{"formula": "2H-AgGaO2", "sg": "P63/mmc", "case": "(0001)-plane biaxial strain: -2.4%", "xc": "PET-MAD-S 1.6+D3(BJ) (machine-learned potential)", "lowest q = 0 optical phonon frequency ν_opt (minus sign if imaginary) [cm⁻¹]": 30.57}
{"formula": "MnBi2Se4", "sg": "C2/m", "case": "(001)-plane biaxial strain: -0.5%", "xc": "r2SCAN meta-GGA", "highest spin moment of any atom [μ_B]": 4.353, "experimental value": "unstrained MnBi2Se4 (C2/m): ordered moment 3.45 μB (single crystal, for Mn, 4.2 K, single-crystal neutron diffraction)"}
{"formula": "CrB-type ZrAl", "xc": "DFT (PBE)", "density of states within about 0.2 eV of the Fermi energy [states/eV per atom]": 0.715, "mean Fermi velocity ⟨v_F⟩ [10⁵ m/s]": 3.930}
{"formula": "epsilon-Ag3Sn", "sg": "Pmmn", "case": "+4.5% biaxial strain in the (010) plane", "xc": "r2SCAN+rVV10", "density of states within about 0.2 eV of the Fermi energy [states/eV per atom]": 0.275}
{"formula": "MgCd2O3", "sg": "P-3m1", "case": "+2% biaxial strain in the (0001) plane", "xc": "MACE-MPA-0 (machine-learned potential)", "volume [A^3/atom]": 12.6}
{"formula": "HfTaNi6", "sg": "P-6m2", "case": "(11-20)-plane biaxial strain: +2%", "xc": "DFT (PBEsol)", "a-axis length [angstrom]": 5.189, "c lattice constant [angstrom]": 4.336, "density ρ [g/cm3]": 11.89, "nearest-neighbor distance averaged over all atoms [angstrom]": 2.482, "shortest Ta–neighbor distance in the first coordination shell [angstrom]": 2.531, "longest Ta bond length in the first coordination shell [angstrom]": 2.652}
{"formula": "TaTiRu2", "sg": "P4/mmm", "xc": "LAK", "density of states within about 0.2 eV of the Fermi energy [states/eV per atom]": 0.664, "mean Fermi velocity ⟨v_F⟩ [10⁵ m/s]": 3.321}
{"formula": "SrHfS3", "sg": "Pm-3m", "xc": "LAK", "remark": "without LO-TO splitting", "ω_max(Γ) [cm⁻¹]": 342}
{"formula": "Bi2Te3-type In2Te3", "case": "(0001) biaxial strain, ε_∥ = +2.4%, ε_⊥ = 0", "xc": "r2SCAN+D3(BJ)", "density of states within about 0.2 eV of the Fermi energy [states/eV per atom]": 0.232}
{"formula": "Hf4NbN5", "sg": "I4/mmm", "case": "(001)-plane biaxial strain: +1.5%", "xc": "PET-OMat-S (machine-learned potential)", "volume [A^3/atom]": 11.8}
{"formula": "Si2CGe", "sg": "R3m", "case": "+1.5% [0001] uniaxial strain", "xc": "r2SCAN+rVV10", "volume [A^3/atom]": 15.1}
{"formula": "SnGeO4", "sg": "I-4m2", "xc": "RPBE", "volume [A^3/atom]": 12.8}
{"formula": "Sb2Te3", "sg": "R-3m", "case": "(0001)-plane biaxial strain: -0.5%", "xc": "r2SCAN+rVV10", "computed band gap E_g [eV]": 0.33, "experimental value": "unstrained Sb2Te3 (tetradymite, R-3m): band gap 0.3 eV (298 K)"}
{"formula": "NaMgSb", "sg": "P4/nmm", "xc": "DFT (PBE)", "volume [A^3/atom]": 27.8, "experimental value": "volume 27.57 Å³/atom (diffraction)"}
{"formula": "Cd2SeTe", "sg": "P3m1", "case": "(0001)-plane biaxial strain: +3%", "xc": "PET-OMat-S (machine-learned potential)", "lowest q = 0 optical phonon frequency ν_opt (minus sign if imaginary) [cm⁻¹]": 32.52}
{"formula": "zincblende FeN", "case": "(001)-plane biaxial strain: +2.4%", "xc": "DFT (PBEsol)", "lowest q = 0 optical phonon frequency ν_opt (minus sign if imaginary) [cm⁻¹]": 642.6}
{"formula": "cinnabar CdTe", "case": "using the HgTe cell parameters", "xc": "DFT (PBEsol)", "nearest-neighbor distance averaged over all atoms [angstrom]": 2.800, "⟨d⟩ from the Cd site to its 4 NNs [angstrom]": 2.832}
{"formula": "moissanite-6H (SiC)", "case": "(10-10)-plane biaxial strain: -1%", "xc": "DFT (PBE)", "volume [A^3/atom]": 10.3, "experimental value": "unstrained SiC (6-layer polytype, P63mc): volume 10.36 Å³/atom (diffraction)"}
{"formula": "Hg4ZnTe5", "sg": "I-4m2", "xc": "PET-OMAD-S (machine-learned potential)", "lowest q = 0 optical phonon frequency ν_opt (minus sign if imaginary) [cm⁻¹]": 11.62}
{"formula": "GeSi4C5", "sg": "P3m1", "xc": "GFN1-xTB (tight binding)", "volume [A^3/atom]": 11.5}
{"formula": "InNaO", "sg": "P-42m", "xc": "MACE-MPA-0 (machine-learned potential)", "lowest q = 0 optical phonon frequency ν_opt (minus sign if imaginary) [cm⁻¹]": -96.20}
{"formula": "Ru7Co", "sg": "Pmmm", "xc": "DFT (PBE)", "longest Co bond length in the first coordination shell [angstrom]": 2.683}
{"formula": "Ir4Pd4GeSi7", "sg": "Pm", "case": "+3% shear deformation between [010] and [001]", "xc": "DFT (PBE)", "computed band gap E_g [eV]": 0.00}
{"formula": "ZrSnSe4", "sg": "P-3m1", "case": "(0001)-plane biaxial strain: -2%", "xc": "r2SCAN+D3(BJ)", "volume [A^3/atom]": 25.2}